When MnAuNi [I4mm] is calculated with HSE (remark: not the ground state), the frequency of the lowest Γ-point optical mode (negative values denote imaginary frequencies) is 133.8 cm-1.
We ran r²SCAN on mercury telluride (HgTe) [F-43m] (remark: doubtful: two programs disagree under PBEsol) and found that its isotropic average of the lattice thermal conductivity tensor at 300 K is 1.414 W/(m K) and its orientation-averaged phonon thermal conductivity at 300 K for isotopically pure material is 1.417 W/(m K). Experimentally, HgTe (F-43m) has a thermal conductivity of 2.14 W/(m K) (300 K, less the electrons' part, lattice conductivity quoted from Whitsett and Nelson).
We ran r2SCAN+SOC on ordered Ti0.5Zr0.5Cu [P4mm] (using the HfZrCu2 cell parameters) and found that its N(E) within ~0.2 eV of E_F is 0.664 states/eV per atom and its Fermi-surface average of v_F is 3.818 10⁵ m/s.
When Heusler MnCo2Si (+0.5% biaxial strain parallel to (001)) is calculated with PET-OMat-S (machine-learned potential) (remark: without LO-TO splitting), the highest Γ-point phonon frequency is 303 cm-1.
We ran rMS-RPBEl on TiCu [Pmma] and found that its volume is 14.4 Å3/atom. In the lab, TiCu (P4/mmm) shows a volume of 14.08 Å³/atom (diffraction).
When Ga3AlP2Sb2 [R3m] (-2.4% uniaxial strain along [11-20]) is calculated with optB88-vdW, the calculated bandgap energy is 0.00 eV.
We ran PET-OMat-S (machine-learned potential) on ScAlGa [I4/mmm] and found that its volume is 18.6 Å3/atom.
We ran PET-MAD-S 1.6 (machine-learned potential) on cubic titanium trialuminide (+1% biaxial strain parallel to (001)) and found that its ΔE vs. the undeformed cell is 1.548 meV atom⁻¹ and its mean biaxial stress (tension positive) is 1.662 GPa.
We ran PET-OMat-S (machine-learned potential) on Ru3Zn [P-6m2] (+2% biaxial strain parallel to (10-10)) and found that its volume is 14.3 Å3/atom.
When CdHgZn2TeSe3 [Cm] is calculated with r2SCAN+D4 (remark: doubtful: it includes the strain energy of another functional's geometry), the formation enthalpy is -0.58 eV atom⁻¹.
We ran PET-MAD-S 1.6+D3(BJ) (machine-learned potential) on La2YF3Br6 [C2/m] (remark: doubtful: it relaxed to a cell whose proportions differ from the given one's by over 8%) and found that its formation enthalpy is -3.07 eV atom⁻¹.
When TiMo3 [Fm-3m] is calculated with OFR2, the formation enthalpy is -0.11 eV atom⁻¹.